DFT results

CdIn<sub>6</sub>Y<sub>3</sub>Zn<sub>2</sub> [C2/m], +2% axial strain in the [010] direction by r2SCAN => lowest Γ-point phonon frequency excluding acoustic modes (imaginary reported as negative) 43.87 cm^-1
ordered Hg<sub>0.2</sub>Zn<sub>0.8</sub>S<sub>0.2</sub>Te<sub>0.8</sub> [R3m] by HSE06 => computed direct band gap 0.702 eV, directional harmonic mean hole mass ⟨1/m<sub>h</sub>*⟩⁻¹ 0.242 m0
S<sub>3</sub>Y<sub>2</sub> [R-3] by WC => computed band gap 2.2 eV [lab value: S3Y2 (monoclinic, P21/m): band gap = 2.58 eV]
AgCu<sub>4</sub>Pt [F-43m] by PET-OMAD-S (machine-learned potential) => ΔH<sub>f</sub> 0.0 eV atom⁻¹
C<sub>2</sub>Cr<sub>2</sub>Sr [I4/mmm], under biaxial strain of +1% in the (001) plane by LDA => mean atomic volume 14 Å³ per atom
KO<sub>4</sub>Rb<sub>2</sub>Tc [I-4] by r2SCAN => cell length a 6.396 Å, c lattice constant 7.862 Å, ρ<sub>calc</sub> 3.841 g cm⁻³, average nearest-neighbor distance ⟨d<sub>NN</sub>⟩ 2.168 Å, minimum distance from Rb to its nearest neighbors 2.789 Å, maximum first-shell bond length around rubidium 2.871 Å
ordered CuScS<sub>1.5</sub>Te<sub>0.5</sub> [C2] by r2SCAN => ρ<sub>calc</sub> 4.621 g cm⁻³, average nearest-neighbor distance ⟨d<sub>NN</sub>⟩ 2.381 Å, cell length a 13.04 Å, length of lattice vector b 6.190 Å, c lattice constant 4.119 Å, angle β between the conventional lattice vectors a and c 107.7 °
NbSe<sub>4</sub>Y [C2/c] by PET-MAD-S 1.6 (machine-learned potential) => lowest Γ-point phonon frequency excluding acoustic modes (imaginary reported as negative) 61.55 cm^-1
CaH<sub>4</sub>Mg<sub>3</sub>N<sub>4</sub> [P2] by HSE06 => mean atomic volume 11 Å³ per atom
Cs<sub>5</sub>CuSb<sub>2</sub> [R-3m] by r2SCAN+D3(BJ)-ATM => directional harmonic mean hole mass ⟨1/m<sub>h</sub>*⟩⁻¹ 0.907 m0
Na2AsH [I4mm] by PET-OMAD-S (machine-learned potential) => lowest Γ-point phonon frequency excluding acoustic modes (imaginary reported as negative) 99.63 cm^-1
Cu<sub>2</sub>S<sub>4</sub>SiSr [I-42m], under biaxial strain of +3.6% in the (001) plane by HSE06 => computed band gap 2.1 eV [lab value: unstrained Cu2S4SiSr (P3121): band gap = 3.04 eV (powder, 295 K, diffuse reflectance)]
SiGeBi2Se6 [P31m] by optB88-vdW => maximum zone-centre vibrational frequency of the computational cell 418.3 cm^-1, E<sub>mix</sub> (ref. SiBiSe<sub>3</sub> and GeBiSe<sub>3</sub>, both P-31m) -0.300 meV atom⁻¹
GaNaSe<sub>2</sub> [I-42d] by r2SCAN => computed band gap 2.4 eV
NiW<sub>2</sub> [I4/mcm] by HSE06 => DOS within ~0.4 eV of E<sub>F</sub> 0.672 states/eV per atom
hexagonal close-packed Mg, -1.2% axial strain in the [11-20] direction by r2SCAN => ρ(300 K) 4 μΩ·cm [lab value: unstrained Mg (hcp, P63/mmc): resistivity = 4.5 μΩ cm (293 K)]
ordered Cd<sub>0.5</sub>Zn<sub>0.5</sub>Te [R3m] by r2SCAN => ρ<sub>calc</sub> 5.646 g cm⁻³, average nearest-neighbor distance ⟨d<sub>NN</sub>⟩ 2.712 Å, cell length a 4.470 Å, c lattice constant 44.17 Å, mean distance between the tellurium site and the 4 closest atoms 2.747 Å
AgVZn<sub>2</sub> [P4/mmm], lattice fixed to that of VAgAl<sub>2</sub> by r2SCAN+D3(BJ)-ATM => DOS within ~0.2 eV of E<sub>F</sub> 0.538 states/eV per atom, ⟨v<sub>F</sub>⟩ 4.304 10⁵ m/s, ħω_p (directional average) 4.599 eV, ω<sub>p</sub> (basal plane) 4.836 eV, ħω_p,c 4.086 eV, (ρλ)_avg over directions 12.58 10⁻¹⁶ Ω m²
Ag<sub>2</sub>O<sub>4</sub>Rb<sub>2</sub>Th [C2/m] by r2SCAN+D3(BJ) => directional harmonic mean hole mass ⟨1/m<sub>h</sub>*⟩⁻¹ 1.831 m0, maximum zone-centre vibrational frequency of the computational cell 631.6 cm^-1
HgTe<sub>2</sub>Tl<sub>2</sub> [P2<sub>1</sub>/m] by SG4 => ΔH<sub>f</sub> -0.1 eV atom⁻¹
Ba<sub>2</sub>BrH<sub>3</sub> [P-3m1] by r2SCAN => ΔH<sub>f</sub> -1.2 eV atom⁻¹
Ba<sub>2</sub>O<sub>5</sub>Tl<sub>2</sub> [Ima2] by HSE06 => mean atomic volume 18 Å³ per atom [lab value: Ba2O5Tl2 (Pnma): volume = 18.17 Å³/atom (diffraction)]
AlCo<sub>4</sub>Nb [F-43m] by PET-OMat-S (machine-learned potential) => mean atomic volume 12 Å³ per atom
YAP (AlO<sub>3</sub>Y), -1.2% axial strain in the [100] direction by r2SCAN => strain energy E<sub>s</sub> 1.151 meV atom⁻¹, σ<sub>uniaxial</sub> (tensile > 0) -3.031 GPa